Computed values

When AgCuGa2 [I4/mmm, No. 139] is calculated with DFT-r2SCAN, the density ρ is 8.450 g/cm³, the average distance from each atom to its closest neighbor is 2.764 Å, the unit cell dimension a is 3.909 Å, the lattice constant c is 7.997 Å and the mean distance between the gallium site and the 12 closest atoms is 2.785 Å. When In3SbTe2 [Immm] is calculated with DFT-r2SCAN, the density ρ is 6.798 g/cm³, the average distance from each atom to its closest neighbor is 3.047 Å, the unit cell dimension a is 4.376 Å, the b-axis lattice constant is 6.144 Å, the lattice constant c is 13.11 Å and the mean distance between the indium site and the 6 closest atoms is 3.087 Å. When CdWN2 [P63/mmc] is calculated with DFT-r2SCAN, the density ρ is 11.77 g/cm³, the average distance from each atom to its closest neighbor is 2.204 Å, the unit cell dimension a is 2.970 Å, the lattice constant c is 11.98 Å and the mean distance between the cadmium site and the 6 closest atoms is 2.444 Å. We ran DFT-r2SCAN on Cs3KAu2Bi2 [Pm] and found that its density ρ is 6.106 g/cm³, its average distance from each atom to its closest neighbor is 3.196 Å, its unit cell dimension a is 6.645 Å, its b-axis lattice constant is 7.354 Å, its lattice constant c is 7.484 Å and its lattice parameter β (conventional cell) is 111.7 degrees. Experimentally, BiVO4 (I41/amd) has a density of 6.25 g/cm³ (dreyerite, X-ray) and a = 7.305, c = 6.463 Å (300 K, synchrotron powder XRD). We ran DFT-PBEsol on tetragonal zircon BiVO4 [I41/amd] and found that its density ρ is 6.297 g/cm³, its average distance from each atom to its closest neighbor is 1.825 Å, its unit cell dimension a is 7.304 Å, its lattice constant c is 6.405 Å and its mean distance between the bismuth site and the 8 closest atoms is 2.439 Å. We ran DFT-r2SCAN on C4SiTiV2 [P3m1, No. 156] and found that its density ρ is 4.074 g/cm³, its average distance from each atom to its closest neighbor is 1.930 Å, its unit cell dimension a is 3.168 Å, its lattice constant c is 10.59 Å and its mean distance between the titanium site and the 4 closest atoms is 2.015 Å. When GeNi2SiTi2 [R3m, No. 160] is calculated with DFT-r2SCAN, the density ρ is 6.000 g/cm³, the average distance from each atom to its closest neighbor is 2.393 Å, the unit cell dimension a is 3.945 Å, the lattice constant c is 19.34 Å and the mean distance between the nickel site and the 8 closest atoms is 2.416 Å. When Ag2CsI3 [Immm, No. 71] is calculated with DFT-HSE06, the density ρ is 5.079 g/cm³, the average distance from each atom to its closest neighbor is 3.052 Å, the unit cell dimension a is 4.922 Å, the b-axis lattice constant is 6.486 Å, the lattice constant c is 14.94 Å and the average distance from the I site to its first coordination shell is 3.022 Å. We ran DFT-r2SCAN on B5N3Sb2 [Imm2, No. 44] and found that its density ρ is 5.068 g/cm³, its average distance from each atom to its closest neighbor is 1.720 Å, its unit cell dimension a is 2.766 Å, its b-axis lattice constant is 21.36 Å, its lattice constant c is 3.766 Å and its mean distance between the antimony site and the 4 closest atoms is 2.484 Å. When Al4Au4Nb3V [C2/m, No. 12] is calculated with DFT-r2SCAN, the density ρ is 10.28 g/cm³, the average distance from each atom to its closest neighbor is 2.662 Å, the unit cell dimension a is 13.90 Å, the b-axis lattice constant is 4.436 Å, the lattice constant c is 7.714 Å and the lattice parameter β (conventional cell) is 123.7 degrees. When Al5As6Ga [C222, No. 21] is calculated with DFT-r2SCAN, the density ρ is 3.961 g/cm³, the average distance from each atom to its closest neighbor is 2.457 Å, the unit cell dimension a is 5.676 Å, the b-axis lattice constant is 17.03 Å, the lattice constant c is 5.675 Å and the mean distance between the arsenic site and the 4 closest atoms is 2.458 Å. We ran DFT-r2SCAN on AsLiRhY [F-43m, No. 216] and found that its density ρ is 6.930 g/cm³, its average distance from each atom to its closest neighbor is 2.772 Å, its unit cell dimension a is 6.401 Å and its mean distance between the arsenic site and the 8 closest atoms is 2.772 Å.